formula, space group, case, theory, volume [Å³ per atom], measured
CoPt, "Pm-3m, no. 221", -, WC, 13.2, CoPt (P4/mmm): volume 13.34 Å³/atom (diffraction)
SrBi2Ta2O9, "I4/mmm, no. 139", under biaxial strain of -1% in the (001) plane, PBEsol, 13.2, unstrained SrBi2Ta2O9 (I4/mmm): volume 13.85 Å³/atom (diffraction)